DFT results

crystal  symmetry  case  theory  remark  result  lab value
cubic lanthanum dihydride  -  -  TPSS  -  N(E) within ~0.2 eV of EF 0.308 states/eV per atom; average Fermi velocity 5.252 10⁵ m/s  -
WTiO4  Cmmm  +1.2% uniaxial strain along [100]  LDA  -  N(E) within ~0.2 eV of EF 0.566 states/eV per atom; strain energy per atom 2.622 meV per atom; σ_uniaxial (tensile > 0) 6.534 GPa  -
AuAg  P63/mmc  -  LAK  -  N(E) within ~0.2 eV of EF 0.266 states/eV per atom; average Fermi velocity 9.221 10⁵ m/s  -
rhombohedral bismuth  R-3m  -  PBE  doubtful  N(E) within ~0.2 eV of EF 0.056 states/eV per atom; structural energy difference relative to the Pm-3m form -56.20 meV per atom  -
CSi7  Cm  ε_biax = -0.75% in the (001) plane  GFN1-xTB (tight binding)  -  N(E) within ~0.2 eV of EF 0.036 states/eV per atom; strain energy per atom 1.205 meV per atom; average in-plane stress (σxx + σyy)/2 (tensile > 0) -1.377 GPa  -
Fe4PbSi3  R3  on the lattice of Fe4GeSi3  PBEsol  -  N(E) within ~0.2 eV of EF 0.954 states/eV per atom  -
Ag3Sn  P-6m2  P = 10 GPa  r²SCAN  -  N(E) within ~0.2 eV of EF 0.244 states/eV per atom; average Fermi velocity 13.12 10⁵ m/s  -
Ca2SnPCl3  P4/mmm  -  PBEsol  doubtful: the k-mesh, or the interpolation on it, may be too coarse  N(E) within ~0.2 eV of EF 0.126 states/eV per atom  -
TlLi2CuS2  P-6m2  -  PBE  -  N(E) within ~0.2 eV of EF 0.156 states/eV per atom  -
Ta2NbGe3Si3  C2  -  PBE  -  N(E) within ~0.2 eV of EF 0.368 states/eV per atom  -
fcc zirconium  -  -  PBE  -  N(E) within ~0.2 eV of EF 1.511 states/eV per atom; average Fermi velocity 4.801 10⁵ m/s; E − E_bcc -41.01 meV per atom  -
CdRuP2  R3m  -  PBE  -  N(E) within ~0.2 eV of EF 0.808 states/eV per atom; average Fermi velocity 3.667 10⁵ m/s  -
InGa4  P4/nbm  -  WC  -  N(E) within ~0.2 eV of EF 0.380 states/eV per atom  -
RuCo3  C2/m  on the lattice of FeCo3  PBEsol  -  N(E) within ~0.2 eV of EF 1.557 states/eV per atom; average Fermi velocity 2.570 10⁵ m/s; near-EF spin polarization -9.72 %; maximum local spin moment 1.089 μ_B  -
MgAgB2  P-6m2  P = 6 GPa  PBE  -  N(E) within ~0.2 eV of EF 0.287 states/eV per atom; average Fermi velocity 7.756 10⁵ m/s  -
Ge3C  P3m1  (0001) plane strained biaxially by +1.6%, remaining dimensions unchanged  PBE  -  N(E) within ~0.2 eV of EF 0.177 states/eV per atom; strain energy per atom 5.111 meV per atom; average in-plane stress (σxx + σyy)/2 (tensile > 0) 2.931 GPa  -
AlB3As4  Imm2  -  GFN1-xTB (tight binding)  doubtful: it relaxed to a cell whose proportions differ from the given one's by over 8%  N(E) within ~0.2 eV of EF 0.190 states/eV per atom  -
Ru5Pt3Ag2  Cmmm  uniaxial strain ε = +3% along [100]  PBE  -  N(E) within ~0.2 eV of EF 1.463 states/eV per atom; near-EF spin polarization -0.56 %; maximum local spin moment 0.390 μ_B; strain energy per atom 8.910 meV per atom; σ_uniaxial (tensile > 0) 6.352 GPa  -
cadmium antimonide  P4/mmm  -  WC  -  N(E) within ~0.2 eV of EF 0.470 states/eV per atom  -
Ti2VCu3  P3m1  -  AM05  -  N(E) within ~0.2 eV of EF 0.941 states/eV per atom  -
FeTaS4  P-6m2  ε_biax = +3% in the (0001) plane  PBE+D3(BJ)  -  N(E) within ~0.2 eV of EF 0.678 states/eV per atom; near-EF spin polarization -21.29 %; maximum local spin moment 1.644 μ_B; strain energy per atom 19.31 meV per atom; average in-plane stress (σxx + σyy)/2 (tensile > 0) 5.655 GPa  -
PtSn4  Ccce  ε_biax = -3.6% in the (001) plane  r²SCAN  -  N(E) within ~0.2 eV of EF 0.265 states/eV per atom; strain energy per atom 29.86 meV per atom; average in-plane stress (σxx + σyy)/2 (tensile > 0) -6.161 GPa  -
TiNbN2  P4/mmm  ε_biax = +1.6% in the (110) plane  LDA  -  N(E) within ~0.2 eV of EF 0.477 states/eV per atom; strain energy per atom 12.15 meV per atom; average in-plane stress (σxx + σyy)/2 (tensile > 0) 12.22 GPa  -
BiFeO3  Pm-3m  -  PBEsol  -  N(E) within ~0.2 eV of EF 0.522 states/eV per atom; near-EF spin polarization -62.49 %; maximum local spin moment 2.238 μ_B; structural energy difference relative to the C2/m form 67.72 meV per atom  BiFeO3 (R3c): ordered moment = 3.9 μB (for Fe, give or take 0.2, including the spin that spreads onto neighbouring oxygen, at 5 K, by inelastic neutron scattering, on a single crystal)
Sn3Sb  Pm  cell parameters taken from Bi3Sb  r²SCAN  -  N(E) within ~0.2 eV of EF 0.584 states/eV per atom  -
Bi2FeAlO6  C2/m  -  SCAN  -  N(E) within ~0.2 eV of EF 0.250 states/eV per atom; near-EF spin polarization -56.71 %  -
AgCuIn4  I422  -  LDA  -  N(E) within ~0.2 eV of EF 0.375 states/eV per atom  -
CoPt2Si6  P-3m1  -  PBE  -  N(E) within ~0.2 eV of EF 0.185 states/eV per atom  -
B2 ScAl  -  ε_biax = -0.5% in the (001) plane  optB88-vdW  -  N(E) within ~0.2 eV of EF 0.423 states/eV per atom; average Fermi velocity 4.380 10⁵ m/s; strain energy per atom 0.126 meV per atom; average in-plane stress (σxx + σyy)/2 (tensile > 0) -0.212 GPa  -
L11 PtCu  R-3m  +2% biaxial strain in the (0001) plane, other dimensions held  MS2  -  N(E) within ~0.2 eV of EF 0.500 states/eV per atom; average Fermi velocity 6.512 10⁵ m/s  -
ordered Sn0.5Ge0.5  R3m  -  PBE  -  N(E) within ~0.2 eV of EF 0.115 states/eV per atom  -
cubic antiperovskite Fe3ZnC  -  (001) plane strained biaxially by +1.6%, remaining dimensions unchanged  LDA  -  N(E) within ~0.2 eV of EF 0.725 states/eV per atom; near-EF spin polarization -70.80 %; maximum local spin moment 1.523 μ_B; strain energy per atom 10.03 meV per atom; average in-plane stress (σxx + σyy)/2 (tensile > 0) 9.216 GPa  -